Computed values

AgMg2InS4 (Cmmm) by the study of doping limits (r2SCAN+rVV10, against HSE06's band edges) → lowest Fermi level attainable by p-type doping, referenced to the VBM 0.37 eV, E_C − E_F at the n-type doping limit -0.08 eV, larger of the n-type and p-type doping limits 0.37 eV
Cu2CdO4(101) (I41/a), on: cation by r²SCAN (remark: with the H2O split) → adsorption energy E_ads of H2O on a surface metal or metalloid cation -1.68 eV, adsorption energy difference (H2O minus NH3) at a metal or metalloid cation site -0.33 eV
NaPd2Te3 (P-3m1) by r2SCAN+rVV10 → V/N 26.1 Å^3/atom
Hf16O31(CO) (P1), no spin by r²SCAN → heat of formation -3.58 eV atom⁻¹
Ru5Rh4 (I4/mmm) by r²SCAN → crystal density 12.43 g/cc, energy relative to competing phases 42 meV atom⁻¹, cohesive energy 5.88 eV atom⁻¹, DOS at E_F 0.87 per eV per atom
TaSbO4 (Pnna) by HSE → calculated minimum vertical gap between the valence and conduction bands 4.17 eV, calculated band-gap energy (incl. SOC) 4.12 eV [measured: TaSbO4 (Pna21): band gap = 3.7 eV (powder, diffuse reflectance)]
Sm3Fe2Ge7 (Cmmm) by r²SCAN (remark: 4f moments left out) → total magnetic moment per atom 0.00 μB/atom
SrSiO3 (P212121) by r²SCAN → total magnetic moment per atom 0.00 μB/atom
Ni8GeSi7(-111) (P-1), non-spin-polarized by r²SCAN → surface formation energy 1.72 J/m2
BaBr4 (P-1) by r2SCAN+rVV10 → crystal density 4.62 g/cc, energy relative to competing phases 25 meV atom⁻¹, cohesive energy 3.14 eV atom⁻¹
Ag2ZnF4 (Pbam) by r2SCAN+rVV10 → total magnetic moment per atom 0.00 μB/atom
LuScO2I2 (Pmm2) by r2SCAN+rVV10 → heat of formation -2.83 eV atom⁻¹